DFT-r2SCAN run on Mn2Ir4ZnGa (space group R-3m) finished: largest local moment = 3.64 μ_B, magnetization = 0.00 T, magnitude of the spin polarization at the Fermi level = 0.0 %, energy by which FM order is favored over the best competing order = -98 meV per magnetic atom
DFT-r2SCAN run on SrF2 (space group Pnma) finished: net magnetization = 0.0 μB per atom
r2SCAN+rVV10 run on InRh2I7 (space group Fdd2) finished: net magnetization = 0.0 μB per atom
DFT-r2SCAN run on D03 YMg3 (space group Fm-3m) finished: net magnetization = 0.0 μB per atom
DFT-r2SCAN run on TiBeGe (space group I4/mmm) finished: G = 77 GPa, Young's modulus (Y) = 193 GPa
r2SCAN+U run on FeMoO4 (ferrous molybdate) (space group I4/mmm) finished: mass per unit volume = 4.92 g cm⁻³, E_compound − E_competing phases = 192 meV/atom, D(EF) = 0.16 per eV per atom [experiment: FeMoO4 (β (MnMoO4 type, monoclinic), C2/m): density 4.368 g/cm³ (X-ray density)]
r2SCAN+U run on Li5Fe3Si2O10 (space group P-1) finished: formation energy from the elements = -2.3 eV/atom
DFT-r2SCAN run on ordered Sr0.5Ca0.5Fe2As2 (space group Cmmm) finished: formation energy from the elements = -0.6 eV/atom
DFT-r2SCAN run on Cs2Mn2CrSe4 (space group Ibam) finished: net magnetization = 0.0 μB per atom
r2SCAN+U run on MnReBr6 (space group P-31m) finished: largest local moment = 4.50 μ_B, magnetization = 0.00 T, energy by which FM order is favored over the best competing order = -70 meV per magnetic atom
DFT-PBE run on Th3Ni3Bi4 (space group I-43d), spin polarization neglected finished: mass per unit volume = 11.92 g cm⁻³, cohesive energy of the solid = 4.98 eV/atom
DFT-r2SCAN run on Mn2GeO6 (space group P-42_1m) finished: largest local moment = 2.44 μ_B, magnetization = 0.00 T, energy by which FM order is favored over the best competing order = -43.9 meV per magnetic atom
DFT-PBE run on ZrNbCo (space group Fddd) finished: compression modulus = 159 GPa
DFT-PBE run on zircon dysprosium orthovanadate finished: G = 50 GPa, Young's modulus (Y) = 132 GPa
DFT-HSE06 run on BeSiB2O6 (space group P1) finished: net magnetization = 0.0 μB per atom
r2SCAN+rVV10 run on Tl2PbCdSe4 (space group C2) finished: net magnetization = 0.0 μB per atom
DFT-PBE run on Ta6Cu5Al5Si2 (space group C2/m) finished: volume = 14 Å³ per atom
DFT-PBE run on Be2SiO4 (beryllium orthosilicate) (space group I-4) finished: calculated smallest direct band-gap energy Eg,dir = 6.11 eV [experiment: Be2SiO4 (R-3): band gap 8.5 eV (single crystal, 300 K, estimate from VUV reflection and luminescence excitation spectra)]
r2SCAN+rVV10 run on K4Ra2SnAs4 (space group P6_3) finished: net magnetization = 0.0 μB per atom
r2SCAN+rVV10 run on CoTaTe (space group P4/nmm) (remark: the magnetic order is undecided) finished: largest local moment = 0.95 μ_B, magnetization = 0.09 T, magnitude of the spin polarization at the Fermi level = 32 %, energy by which FM order is favored over the best competing order = 2 meV per magnetic atom
DFT-r2SCAN run on Pt3Cd (space group Pm-3m) finished: volume = 16 Å³ per atom
DFT-PBE run on Cs6Mo2O9 (space group Fm-3m), spin polarization neglected finished: mass per unit volume = 3.57 g cm⁻³, cohesive energy of the solid = 4.58 eV/atom
DFT-r2SCAN run on Ba3MnFe2O9 (space group P-3m1) (remark: the magnetic order is undecided) finished: net magnetization = 0.4 μB per atom
AFQMC on cohesion (against r2SCAN) run on B2CN2 (space group R3m) finished: AFQMC correction to the cohesive energy = -0.01 eV/atom
r2SCAN+rVV10 run on Rb2Tl8S5 (space group I422) finished: volume = 30 Å³ per atom
r2SCAN+rVV10 run on PdSeS (space group P2_1), gap: HSE06, wavelength: 2000, thickness: 500 finished: calculated Kane energy at the minimum direct band gap = 0.18 eV
DFT-PBE run on Rb4SnO4 (space group P-42_1c) finished: volume = 24 Å³ per atom [experiment: Rb4SnO4 (P-1): volume 22.45 Å³/atom (293 K, diffraction)]
r2SCAN+U run on CrF3 (chromic fluoride) (space group Imma) finished: maximal altermagnetic spin-splitting energy = 0.08 eV, mean altermagnetic spin-splitting energy ⟨ΔE⟩ = 0.013 eV, energy of the lowest non-altermagnetic order relative to the lowest altermagnetic order = 1.9 meV per magnetic atom
DFT-r2SCAN run on EuGa3 (space group Pm-3m) finished: largest local moment = 6.66 μ_B, magnetization = 0.00 T, magnitude of the spin polarization at the Fermi level = 0.0 %, energy by which FM order is favored over the best competing order = -30 meV per magnetic atom
r2SCAN+rVV10 run on RbAuTe (space group Pmma) finished: mass per unit volume = 6.41 g cm⁻³, E_compound − E_competing phases = -53 meV/atom, cohesive energy of the solid = 3.12 eV/atom
r2SCAN+rVV10 run on Li2HfBr6 (space group P-31m) finished: volume = 26 Å³ per atom
r2SCAN+D4 run on CuBrCl (space group Cmc2_1) finished: net magnetization = 0.0 μB per atom